Computed values

hexagonal close-packed Ru
functional: r²SCAN
lattice constant a: 2.706 Å
lattice constant c: 4.271 Å
density: 12.39 g/cm³
mean distance to the nearest neighbour: 2.646 Å
shortest distance from Ru to another atom: 2.646 Å
experiment: a = 2.71 Å (surface lattice constant of (0001)), density 12.2 g/cm³ (hcp, 293 K)

B2O9S2 (space group C2)
functional: r2SCAN+D3(BJ)
lattice constant a: 7.772 Å
lattice constant b: 4.162 Å
density: 2.772 g/cm³
mean distance to the nearest neighbour: 1.443 Å
β of the conventional cell: 94.95 °
experiment: a = 7.76, b = 4.166, c = 8.613 Å (quoted from Logemann and Wickleder, on the paper's own axes)

Sc3Cu2Zn3 (space group P-62m)
functional: r²SCAN
remark: doubtful: the k-mesh, or the interpolation on it, may be too coarse
lattice constant a: 6.728 Å
lattice constant c: 3.498 Å

AsMoP (space group Cmc21), -0.75% biaxial strain in the (001) plane
functional: r²SCAN
lattice constant a: 3.179 Å
lattice constant b: 11.43 Å
lattice constant c: 5.181 Å
density: 7.125 g/cm³
mean distance to the nearest neighbour: 2.348 Å
shortest distance from P to its first shell of neighbours: 2.288 Å

Ga2AlN3 (space group P3m1), at 5 GPa
functional: r²SCAN
lattice constant a: 3.129 Å
lattice constant c: 7.666 Å
density: 5.326 g/cm³
mean distance to the nearest neighbour: 1.902 Å
shortest distance from N to its first shell of neighbours: 1.869 Å
longest distance from N to its first shell of neighbours: 1.948 Å

CsH2N (space group Cm), +1% biaxial strain in the (100) plane
functional: r²SCAN
lattice constant a: 7.288 Å
lattice constant b: 5.059 Å
lattice constant c: 4.284 Å
density: 3.265 g/cm³
mean distance to the nearest neighbour: 1.513 Å
shortest distance from Cs to its first shell of neighbours: 2.977 Å
experiment: unstrained CsH2N (P4/nmm): density 3.7 g/cm³

MgZnHg4Se4Te2 (space group Cm), at 4 GPa
functional: GGA-PBEsol
lattice constant a: 7.343 Å
lattice constant b: 12.69 Å
lattice constant c: 6.959 Å
density: 7.492 g/cm³
mean distance to the nearest neighbour: 2.517 Å

NbRh (space group P4/mmm)
functional: r²SCAN
lattice constant a: 2.850 Å
lattice constant c: 3.850 Å
density: 10.40 g/cm³
mean distance to the nearest neighbour: 2.787 Å
shortest distance from Rh to its first shell of neighbours: 2.787 Å
longest distance from Rh to its first shell of neighbours: 2.850 Å
experiment: a = 2.842, c = 3.809 Å (diffraction)

BBaO3 (space group P1), at 3 GPa
functional: r²SCAN
lattice constant a: 3.710 Å
lattice constant b: 5.380 Å
lattice constant c: 7.897 Å
density: 4.511 g/cm³
mean distance to the nearest neighbour: 1.622 Å
shortest distance from B to its first shell of neighbours: 1.326 Å

La4O12Ti3 (space group R-3)
functional: r²SCAN
lattice constant a: 5.562 Å
lattice constant c: 26.21 Å
density: 6.321 g/cm³
mean distance to the nearest neighbour: 2.020 Å
shortest distance from La to its first shell of neighbours: 2.429 Å
longest distance from La to its first shell of neighbours: 2.809 Å
experiment: a = 5.551, c = 26.178 Å (12R)

Ba6GaInO10 (space group I-42m)
functional: r²SCAN
lattice constant a: 7.243 Å
lattice constant c: 12.18 Å
density: 6.075 g/cm³
mean distance to the nearest neighbour: 2.272 Å
shortest distance from In to its first shell of neighbours: 2.028 Å
longest distance from In to its first shell of neighbours: 2.028 Å

MnAg2AuS4 (space group I-42m)
functional: r²SCAN
lattice constant a: 5.659 Å
lattice constant c: 10.78 Å
density: 5.732 g/cm³
mean distance to the nearest neighbour: 2.310 Å
shortest distance from Mn to its first shell of neighbours: 2.201 Å
longest distance from Mn to its first shell of neighbours: 2.201 Å

MgNScY2 (space group P4/mmm)
functional: r²SCAN
lattice constant a: 4.955 Å
lattice constant c: 4.397 Å
density: 4.016 g/cm³
mean distance to the nearest neighbour: 2.533 Å
mean distance from Mg to its 12 nearest neighbours: 3.376 Å

Cu2SnCl6 (space group R3)
functional: r2SCAN+D3(BJ)
lattice constant a: 6.354 Å
lattice constant c: 17.66 Å
density: 3.700 g/cm³
mean distance to the nearest neighbour: 2.249 Å

delafossite CuO2Y (space group R-3m)
functional: GGA-PBEsol
lattice constant a: 3.512 Å
lattice constant c: 16.93 Å
density: 5.081 g/cm³
mean distance to the nearest neighbour: 1.922 Å
shortest distance from Cu to its first shell of neighbours: 1.806 Å
longest distance from Cu to its first shell of neighbours: 1.806 Å
experiment: a = 3.533, c = 17.136 Å (delafossite)

F2Hg (space group Pnma)
functional: r²SCAN
lattice constant a: 5.983 Å
lattice constant b: 3.656 Å
lattice constant c: 7.110 Å
density: 10.19 g/cm³
mean distance to the nearest neighbour: 2.324 Å
mean distance from Hg to its 7 nearest neighbours: 2.385 Å

CaS2Sr (space group P4/mmm), -1.5% biaxial strain in the (001) plane
functional: r²SCAN
lattice constant a: 4.103 Å
lattice constant c: 5.917 Å
density: 3.198 g/cm³
mean distance to the nearest neighbour: 2.901 Å
shortest distance from Sr to its first shell of neighbours: 2.901 Å
longest distance from Sr to its first shell of neighbours: 2.959 Å

S5TeZr3 (space group P3m1)
functional: r2SCAN+rVV10
lattice constant a: 3.719 Å
lattice constant c: 18.13 Å
density: 4.294 g/cm³
mean distance to the nearest neighbour: 2.602 Å

Cd2Pd3Si (space group R-3m)
functional: r²SCAN
lattice constant a: 5.517 Å
lattice constant c: 11.23 Å
density: 9.625 g/cm³
mean distance to the nearest neighbour: 2.567 Å
mean distance from Cd to its 16 nearest neighbours: 3.093 Å

BaCu2GeS4 (space group P3121), at 3 GPa
functional: r²SCAN
lattice constant a: 6.135 Å
lattice constant c: 15.26 Å
density: 4.660 g/cm³
mean distance to the nearest neighbour: 2.346 Å
shortest distance from Ba to its first shell of neighbours: 3.109 Å
longest distance from Ba to its first shell of neighbours: 3.932 Å
experiment: BaCu2GeS4 (P3121) at ambient pressure: a = 6.209 Å (single crystal, 296 K, single-crystal X-ray diffraction); BaCu2GeS4 (trigonal) at ambient pressure: density 4.432 g/cm³ (single crystal, calculated from X-ray cell)

CaNi3Si6Sr2 (space group C2/m)
functional: r²SCAN
lattice constant a: 6.741 Å
lattice constant b: 11.68 Å
lattice constant c: 6.058 Å
density: 4.200 g/cm³
mean distance to the nearest neighbour: 2.526 Å
β of the conventional cell: 111.8 °

AlGaN2 (space group P-4m2)
functional: r²SCAN
lattice constant a: 3.140 Å
lattice constant c: 8.855 Å
density: 4.744 g/cm³
mean distance to the nearest neighbour: 1.913 Å
shortest distance from Ga to its first shell of neighbours: 1.944 Å
longest distance from Ga to its first shell of neighbours: 1.950 Å

Mg4Se2SnTe3 (space group R3m), +1% biaxial strain in the (0001) plane
functional: r²SCAN
lattice constant a: 4.170 Å
lattice constant c: 50.92 Å
density: 4.917 g/cm³
mean distance to the nearest neighbour: 2.917 Å
shortest distance from Te to its first shell of neighbours: 2.946 Å
longest distance from Te to its first shell of neighbours: 3.144 Å

Ag2CdS4Ti (space group I-4)
functional: r²SCAN
lattice constant a: 5.797 Å
lattice constant c: 11.11 Å
density: 4.485 g/cm³
mean distance to the nearest neighbour: 2.381 Å